Computed values

compound; space group; system; theory; volume [Å³/atom]; expt.
HfNb11; Immm; -; MACE-MPA-0 (machine-learned potential); 18.6; -
monoclinic lanthanum yttrium copper oxide (La2YCu3O6); No. 12; -; PBEsol; 16.8; -
LiCu2SbS4; I-42m; -; N12; 19.7; -
monoclinic hafnium iron copper phosphide (Hf4FeCuP2); No. 6; +1% uniaxial strain parallel to [001]; PET-OMat-S (machine-learned potential); 16.5; -
tetragonal Hf-Ti-Ir-Cu compound Hf2Ti2IrCu; No. 123; -; LDA; 16.0; -
theta-Al2Cu; No. 140; (100) plane strained biaxially by +2.4%; SevenNet-0 (machine-learned potential); 14.9; unstrained Al2Cu (I4/mcm): volume = 14.96 Å³/atom (diffraction)
orthorhombic BaCuSO; No. 47; +0.75% uniaxial strain parallel to [001]; HSE03+SOC; 20.2; -
orthorhombic C7BrF4N; No. 33; at 2 gigapascals; r2SCAN+D3(BJ); 12.4; C7BrF4N (Pna21) at ambient pressure: volume = 14.34 Å³/atom (180 K, diffraction)
trigonal Zr-Pd-In compound Zr3Pd4In2; No. 164; -; MACE-MPA-0 (machine-learned potential); 18.7; -
rhombohedral sodium lanthanum zirconium oxide (NaLaZr2O6); No. 146; -2.25% uniaxial strain parallel to [1-100]; PET-MAD-S 1.6 (machine-learned potential); 13.4; -
monoclinic Cu-Ni-Sn compound Cu2Ni3Sn2; No. 12; at 9 gigapascals; vdW-DF2; 16.4; -
triclinic niobium vanadium oxide (NbV3O10); No. 1; -; r²SCAN; 12.6; -
trigonal ZrPt2SSe5; No. 156; -; LDA; 20.4; -
YBO2Se; Cmc21; -; SG4; 19.1; -
Li2CdSTe; P3m1; +4.5% biaxial strain in the (0001) plane; PET-OMat-S (machine-learned potential); 24.0; -
monoclinic calcium lanthanum indium sulfide (Ca2LaInS4); No. 10; (001) plane strained biaxially by -1.2%; PET-OMat-S (machine-learned potential); 25.4; -
cubic Zn-Li compound ZnLi7; No. 225; -; PBEsol; 17.8; -
SiGeO4; I-4; -; vdW-DF2; 15.9; -
RbAg2AuSe2; C2/m; -; PET-OMat-S (machine-learned potential); 33.0; -
trigonal Ba3MnSb2O6; No. 164; -; PBEsol; 16.7; -
monoclinic C6N12O16; No. 14; -; HSE06+D3; 12.0; volume = 12.14 Å³/atom (298 K, diffraction)
orthorhombic gallium indium arsenide (Ga2InAs3); No. 36; -; PBEsol; 24.5; -
cubic Cs2PoI6; No. 225; -; r²SCAN; 48.0; volume = 45.52 Å³/atom (diffraction)
orthorhombic gallium aluminum arsenide (Ga2AlAs3); No. 36; -0.5% uniaxial strain parallel to [100]; HSE06; 22.8; -